Calculations on tetragonal Al₂CO (#115) with B3LYP yield a calculated E_g (direct) of 2.947 eV.
When YTaO4 (C2/c) is measured, the highest zone-centre phonon is 825 cm⁻¹ (powder, Raman at room temperature). With r²SCAN, we obtain for orthorhombic YTaO₄ (#36) (remark: without LO-TO splitting) a maximum zone-center phonon frequency (no LO-TO splitting) of 890 cm-1.
With LDA, we obtain for monoclinic K₂CaZn₂Te₄ (#12) (lattice fixed to that of K₂CaCd₂Te₄) a calculated VBM–CBM gap of 1.13 eV.
With r2SCAN+D4, we obtain for Ga2SeS (P3m1) (+1.5% uniaxial strain along [1-100], other dimensions held) an E(ε) − E(0) of 1.778 meV/atom and a uniaxial normal stress (compression negative) of 1.626 GPa.
With r²SCAN, we obtain for monoclinic RuPSe (#14) (under 12 GPa pressure) a volume of 15.4 Å³ per atom.
With r²SCAN, we obtain for trigonal Ti₂Si₃C₅ (#156) (remark: without LO-TO splitting) a maximum zone-center phonon frequency (no LO-TO splitting) of 870 cm-1.
With LDA, we obtain for triclinic Mg₃Zn₂S₄Te (#1) an electron effective mass m* of 0.18 m0.
With PBEsol, we obtain for orthorhombic V₅Cr (#65) an electronic density of states near the Fermi level (within about 0.4 eV) of 1.410 states/eV per atom, a Hill shear modulus of 31.93 GPa, a Young's modulus E in the Hill approximation of 91.15 GPa, a Poisson's ratio (Voigt–Reuss–Hill average) of 0.427, a longitudinal sound speed in the polycrystalline material of 6.107 km/s and a v_t (polycrystal) of 2.177 km/s.